{"compound": "elemental iron(111) surface", "space_group": "Fm-3m, no. 225", "system": "13.8 Å thick film", "method": "PBEsol", "remark": "doubtful", "work function Φ [eV]": 5.3, "lab value": "Fe (Im-3m): work function = 4.81 eV ((111) face)"}
{"compound": "ordered W0.5Mo0.5Al5", "space_group": "P312, no. 149", "system": "neutral aluminum vacancy (V_Al) (site 2 of 5), 36-atom supercell, elemental reference states", "method": "PBE", "remark": "doubtful: it includes the strain energy of another functional's geometry", "formation energy [eV]": 1.9}
{"compound": "WC-type NbN", "space_group": "P-6m2", "method": "PBEsol", "theoretical band gap Eg [eV]": 0.0, "lab value": "NbN (phase not stated): band gap = 0 eV (a metal, no gap)"}
{"compound": "LiC6", "space_group": "P6/mmm", "system": "neutral Li vacancy, 42-atom cell", "method": "GFN1-xTB (tight binding)", "mean density of states in a window of roughly ±0.4 eV centred on EF [states/eV per atom]": 0.182}
{"compound": "hexagonal close-packed elemental ruthenium(10-10) surface", "system": "11.7 Å thick film", "method": "PW91", "work function Φ [eV]": 4.9, "lab value": "work function = 4.6 eV (single crystal, (10-10) face, recommended from several methods)"}
{"compound": "In4PAsSb2", "space_group": "R3m", "system": "neutral As vacancy, 32-atom cell, from the pure elements", "method": "LDA", "remark": "doubtful: it includes the strain energy of another functional's geometry", "formation energy [eV]": 2.3}
{"compound": "TiWAl6(010) surface", "space_group": "C2/m, no. 12", "system": "9.5 Å thick film", "method": "PBE", "surface energy γ [J/m²]": 1.8}
{"compound": "Li3N", "space_group": "P6/mmm", "method": "PBEsol", "mean atomic volume [Å³/atom]": 11, "lab value": "volume = 11.36 Å³/atom (diffraction)"}